Simulation summary

- NaInSnF6 in P312: PBEsol direction-averaged hole mass mh (harmonic mean) 1.367 m₀, modulus of rigidity (Hill average) 7.91 GPa, modulus of elasticity (Hill average) 21.27 GPa, C11 41.99 GPa, C12 26.14 GPa
- monoclinic Ba2CaPbTe4 (barium calcium lead telluride) in P2/m: r2SCAN (remark: doubtful) conduction-band effective mass 0.42 m₀
- α-cristobalite silicon(IV) oxide in P4_12_12, -1% biaxial strain parallel to (100): EV93 calculated direct band gap 5.990 eV [lab value: unstrained SiO2 (P42/mnm): optical gap = 8.75 eV (single crystal, 290 K, optical absorption threshold)]
- tetragonal NaBa4CuC2O10 in I-42m, at p = 3 GPa: PBEsol calculated direct band gap 1.735 eV
- tetragonal intermetallic Ag3Cu in I4/mmm: TM heat of formation 0.1 eV atom⁻¹
- orthorhombic RbKAuAs (rubidium potassium gold arsenide) in Ama2, at p = 3 GPa: r2SCAN volume 28 Å³/atom
- tetragonal tungstia in P4/nmm, strained +1.5% in shear between [001] and [110]: HSE06 ⟨dNN⟩ 1.807 Å, minimum distance from O to its nearest neighbors 1.725 Å, maximum distance from O to its first-shell neighbors 1.889 Å
- rhombohedral Mg2LuNbO6 (magnesium lutetium niobium oxide) in R3: SevenNet-0 (machine-learned potential) heat of formation -2.9 eV atom⁻¹
- Y3CdAl3Ge2 in P-62m: PET-MAD-S 1.6 (machine-learned potential) bulk modulus B0 75 GPa
- orthorhombic intermetallic TaV3Sn4 in Amm2: PET-OMat-S (machine-learned potential) heat of formation 0.0 eV atom⁻¹
- rhombohedral Ga2B2As3Sb in R3m: LDA heat of formation 0.1 eV atom⁻¹
- monoclinic hafnium(IV) oxide in P2_1/c, -2.4% axial strain in the [100] direction: PBEsol (remark: without LO-TO splitting) highest-frequency Γ mode without LO–TO splitting 774 cm-1 [lab value: unstrained HfO2 (P21/c): highest zone-centre phonon = 773 cm⁻¹ (Raman scattering)]
- trigonal Hf2SnNbSe8 (hafnium tin niobium selenide) in P3m1: r2SCAN (remark: doubtful: it includes the strain energy of another functional's geometry) heat of formation -1.1 eV atom⁻¹
- tetragonal AgAsF4 in P4/mmm: SevenNet-l3i5 (machine-learned potential) (remark: without LO-TO splitting) highest-frequency Γ mode without LO–TO splitting 361 cm-1
- monoclinic In2AsSb in Cm: PBEsol heat of formation -0.1 eV atom⁻¹
- tetragonal intermetallic MgTaRh2 in P4/mmm: r2SCAN DOS near EF (about ±0.2 eV) 0.756 states/eV per atom, ⟨vF⟩ 3.534 10⁵ m/s
- cubic Zr4C3N in Pm-3m: LDA volume 12 Å³/atom
- orthorhombic W3MoC4 (tungsten molybdenum carbide) in Amm2: HSE06 calculated E_gap 0.0 eV
- hexagonal niobium diboride: rev-vdW-DF2 calculated E_gap 0.0 eV [lab value: band gap = 0 eV (AlB2 type, a metal, no gap)]
- tetragonal Hg2SnGeAs4 in I-4: LDA heat of formation 0.0 eV atom⁻¹
- rhombohedral LiSbSe2 in R-3m: MS0 heat of formation -0.6 eV atom⁻¹
- tetragonal intermetallic Y3Fe2Zn in P4/mmm: PET-OMat-S (machine-learned potential) lowest optical-branch frequency at the BZ center (negative for an imaginary mode) 51.87 cm-1
- orthorhombic intermetallic CrCu5 in Cmmm: r2SCAN DOS near EF (about ±0.4 eV) 0.349 states/eV per atom, maximum zone-centre vibrational frequency of the computational cell 266.6 cm-1, largest local spin magnetic moment μ_spin 3.523 μB
- BaGeP in P-6m2: HSE06 DOS near EF (about ±0.2 eV) 0.365 states/eV per atom, ⟨vF⟩ 7.699 10⁵ m/s